DFT results

r²SCAN run on RhCu₂Be₂ [I4/mmm, tetragonal] finished: volume per atom = 10.4 A^3/atom
the study of doping limits (r²SCAN+rVV10, against HSE06's band edges) run on KRhS₂ [R-3m, rhombohedral] finished: p-type doping limit above the VBM = -0.76 eV, n-type doping limit (E_CBM − E_F) = 0.54 eV
Quantum ESPRESSO (PBE, equivalent core) run on surface with H-Si-S-Si-OCH₃ dimer units finished: O 1s binding energy shift = -0.05 eV, ΔBE(Si 2p, left atom) = 0.52 eV, ΔE_B(Si 2p) of the right atom = 1.38 eV
r²SCAN run on Li2Lu2Cu2P3 [P-3m1], (0001) surface finished: γ_surf = 0.50 J/m^2
GGA-PBEsol run on Cs2BaW2O8 [R-3m] finished: density ρ = 5.90 g/cm³
HSE06 run on alpha-Li₃BN₂ finished: computed minimum vertical gap between the valence and conduction bands = 5.24 eV
HSE06+D3 run on CsAs₄O₆F [C2, monoclinic] finished: computed band-gap energy = 2.58 eV
r²SCAN run on ε-FeSi [P213] finished: formation enthalpy = -0.28 eV per atom [experiment: formation enthalpy -80.39 kJ/mol (298 K, calorimetry by Körber and Oelsen)]
VASP (PBEsol) run on Zn-doped (10^19.9 cm⁻³) AlSb alloyed with 33% GaSb and grown at 520 °C with an anion share of 0.6 finished: log₁₀(p/cm⁻³) = 19.90, acceptor level measured from the valence-band edge = 0.0238 eV, compensating charge density (log10 of the value in cm⁻³) = 13.73, solute supersaturation Δμ = -0.200 eV
HSE (33% exact exchange) defect energies in mass action run on crystal of SnS with lithium doping of 10^15.8 per cm³, thermally annealed at 275 °C following 400 °C growth at anion share 1 under hydrogen at 10^−2.5 bar (remark: hydrogen from H2 or its compound with the anion, whichever gives it the lower chemical potential) finished: log₁₀(p/cm⁻³) = 18.69, compensating charge density (log10 of the value in cm⁻³) = 12.02, log10 of the solubility limit in cm⁻³ = 19.68, solute supersaturation Δμ = -0.667 eV
r²SCAN+rVV10 run on ZnCN₂ [I-42d, tetragonal] finished: density ρ = 3.42 g/cm³, formation energy with respect to competing phases = -121 meV atom⁻¹, atomization energy per atom = 4.91 eV per atom
r²SCAN run on BaLa₄Cu₅O₁₅ [P4/m, tetragonal] finished: formation enthalpy = -2.12 eV per atom
GGA-PBE run on Sr₂Ce₄Rh₁₁ [P-3m1, trigonal] finished: net spin moment = 0.00 μ_B/atom
r²SCAN run on CeZrNi₂ [Pmmn, orthorhombic] finished: density ρ = 7.92 g/cm³, formation energy with respect to competing phases = 82 meV atom⁻¹, atomization energy per atom = 5.08 eV per atom, density of states at the Fermi level = 1.17 per eV per atom
r²SCAN+rVV10 run on BaBeS₂ [P2₁/c, monoclinic], (010) facet finished: ionization energy = 5.28 eV
VASP (r²SCAN) run on GaP doped with zinc to 5×10¹⁶ cm⁻³ and strained by +0.52% (remark: the next with an even envelope) finished: separation from the next energy level = 30.2 meV
r²SCAN+rVV10, against HSE06's band edges run on orthorhombic InS, Hᵢ finished: donor CTL below the CB minimum = 0.31 eV, H_i acceptor level above the VBM = 1.49 eV, ionization energy of the deepest defect level, measured from the nearer band edge = 0.31 eV
Quantum ESPRESSO (PBE, equivalent core) run on surface with F–Si(O)–Si–H dimers under +1% strain finished: ΔE_B(Si 2p) of the right atom = -0.01 eV
HSE06 defect energies with mass action run on WSe2, doped with 10^19.3 cm⁻³ Ta, grown at 650 °C with anion share 0.6 finished: log₁₀(p/cm⁻³) = 18.35, log10 of the solubility limit in cm⁻³ = 20.59, solute supersaturation Δμ = -0.593 eV
r²SCAN+rVV10 run on ThSnCl₆ [P-6, hexagonal] finished: computed band-gap energy = 3.15 eV
r²SCAN run on Cu2ZnSc2S5 [R3m] finished: volume per atom = 18.4 A^3/atom
G0W0 from r²SCAN run on wurtzite SiC finished: computed G₀W₀ gap = 3.51 eV [experiment: band gap 3.2 eV (2H)]
Our DFT code (PBEsol) run on Si: the Si(001) surface with 1 Ge and 3 H added, structure e618a3 finished: energy difference ΔE with respect to the starting configuration = -0.31 eV
r²SCAN run on Li₃OCl [R-3m, rhombohedral] finished: volume per atom = 12.7 A^3/atom